Computed values

- AlTaHf in P63/mmc: r2SCAN meta-GGA atomic volume 18.2 A^3/atom
- C8H6N2S6 in P21/c, at 0.5 GPa: r2SCAN+D3(BJ) atomic volume 12.9 A^3/atom [experimental value: C8H6N2S6 (P21/c) at ambient pressure: volume 13.60 Å³/atom (150 K, diffraction)]
- UNa2O4 in I4/mmm: CHGNet 0.3.0 (machine-learned potential) atomic volume 15.9 A^3/atom [experimental value: UNa2O4 (Pccn): volume 14.49 Å³/atom (diffraction)]
- C20H18F2N2O4 in P-1, at 0.5 GPa: r2SCAN+D3(BJ) atomic volume 8.4 A^3/atom
- GaMg2SbN4 in Pm: r2SCAN meta-GGA atomic volume 12.9 A^3/atom
- NbU2 in I4/mmm: r2SCAN meta-GGA atomic volume 19.6 A^3/atom
- AlGaIn2Sb2As2 in Cm, +0.8% uniaxial strain along [001]: r2SCAN meta-GGA atomic volume 28.8 A^3/atom
- B1 MgTe: PET-OMat-S+D3(BJ) (machine-learned potential) atomic volume 25.4 A^3/atom [experimental value: MgTe (P63mc): volume 32.42 Å³/atom (diffraction)]